Calculated properties

With r2SCAN meta-GGA, we obtain for DyCuOSe (P4/nmm) a volume of 16.3 Å³ per atom.

With r2SCAN meta-GGA, we obtain for AcBiSe (I4/mmm) a volume of 32.1 Å³ per atom.

In experiments on TlInSe2 (I4/mcm), the volume is 27.77 Å³/atom (diffraction). Calculations on TlInSe<sub>2</sub> (R-3m) with r2SCAN+rVV10 yield a volume of 26.7 Å³ per atom.

Experimentally, Na2TeO3 (P21/c) has a volume of 14.67 Å³/atom (diffraction). With r2SCAN meta-GGA, we obtain for Na<sub>2</sub>TeO<sub>3</sub> (Cm) a volume of 14.8 Å³ per atom.

Calculations on LaPd<sub>2</sub>Pt (P4/mmm) with r2SCAN+rVV10 yield a volume of 18.3 Å³ per atom.

Calculations on CaMg<sub>4</sub>Pb<sub>2</sub>Ge (R-3m) with r2SCAN meta-GGA yield a volume of 26.8 Å³ per atom.

Calculations on LiPd<sub>2</sub>Cu (Fm-3m) with r2SCAN meta-GGA yield a volume of 13.1 Å³ per atom.

When PdSb2 (Pa-3) is measured, the volume is 22.45 Å³/atom (diffraction). Calculations on PdSb<sub>2</sub> (Pnnm) with r2SCAN meta-GGA yield a volume of 23.9 Å³ per atom.

Calculations on Na5As2H (Amm2) with r2SCAN meta-GGA yield a volume of 24.0 Å³ per atom.

Calculations on Sr<sub>2</sub>(BH<sub>4</sub>)I<sub>3</sub> (Pm) with r2SCAN meta-GGA yield a volume of 26.5 Å³ per atom.

As measured, SeO2 (P42/mbc) has a volume of 14.65 Å³/atom (173 K, diffraction). Calculations on SeO<sub>2</sub> (Ama2) with r2SCAN+D4 yield a volume of 14.1 Å³ per atom.

With r2SCAN meta-GGA, we obtain for Cd4B6O13 (I-43m) a volume of 10.3 Å³ per atom.

With r2SCAN meta-GGA, we obtain for Bi<sub>2</sub>ZnTiO<sub>6</sub> (R3) a volume of 12.8 Å³ per atom.

Calculations on α-NaFeO2-type SrHfN2 (R-3m) with r2SCAN meta-GGA yield a volume of 14.3 Å³ per atom.

Calculations on PtCd<sub>4</sub> (Im-3m) with r2SCAN meta-GGA yield a volume of 24.1 Å³ per atom.

In the lab, KCd4P3 (R-3m) shows a volume of 24.20 Å³/atom (200 K, diffraction). Calculations on KCd4P3 (P4/mmm) with r2SCAN meta-GGA yield a volume of 25.0 Å³ per atom.